DFT results

compound & space group & case & functional & remark & V/N [Å^3/atom] & experimental value \\
\hline
Sb2O3 & P2_1/m, #11 & at p = 2 GPa & rev-vdW-DF2 & - & 16.3 & Sb2O3 (Fd-3m) at ambient pressure: volume = 17.17 Å³/atom (diffraction) \\
MnNi5Al & P4/mmm & - & hybrid DFT (HSE06) & not the ground state; doubtful: it relaxed to a cell whose proportions differ from the given one's by over 8% & 12.5 & - \\